ordered InAs0.5Sb0.5 (P4/nmm, #129), Pmmn before relaxation by HSE06 hybrid DFT => computed band gap 0.00 eV; vs measured: InAs0.5Sb0.5 (alloy, zinc blende, F-43m): band gap = 0.11 eV (film, 5 K, magneto-infrared transmission)
WMn2Ge (tungsten manganese germanide) (P4/mmm, #123), +2.25% biaxial strain parallel to (001) by r2SCAN meta-GGA (remark: doubtful: two programs disagree under PBEsol) => refractive index at 589 nm 4.321, extinction coefficient at 589 nm 4.396
Y2Ru2O7 (yttrium ruthenium oxide) (Fd-3m, #227), -3% biaxial strain parallel to (001) by MACE-MPA-0 (machine-learned potential) => volume 11.9 Å³/atom
C3H9In (P42/n, #86) by HSE06+D3(BJ) => computed band gap 5.14 eV
Nb-Ir compound Nb5Ir (C2/m, #12) by rev-vdW-DF2 => density of states within about 0.2 eV of the Fermi level 0.604 states/eV per atom
BaSr2CaSn2Ti2O12 (R3m) by r2SCAN meta-GGA => energy of formation -2.96 eV/atom
SrTa2O6 (strontium tantalum oxide) (P4/mmm, #123), +1% biaxial strain parallel to (001) by r2SCAN meta-GGA => onset of strong absorption (10 per μm) 3.834 eV, reflectance at 589 nm 15.12 %, refractive index at 589 nm 2.272, extinction coefficient at 589 nm 0.000, refractive index at 193 nm 2.018, extinction coefficient at 193 nm 1.759
AgNi (P4/mmm) by DFT (PBEsol) => bulk modulus 160 GPa
Hf3ScP2 (hafnium scandium phosphide) (P-4m2, #115) by PET-OMat-S (machine-learned potential) => energy of formation -0.87 eV/atom
TiGeO4 (C2/m, #12) by r2SCAN meta-GGA => volume 10.9 Å³/atom
Nb-Ru compound Nb11Ru (Immm, #71) by DFT (PBEsol) => density of states within about 0.4 eV of the Fermi level 1.088 states/eV per atom
LiBa2AgP2 (lithium barium silver phosphide) (P-6m2, #187) by DFT (PBEsol) => volume 25.1 Å³/atom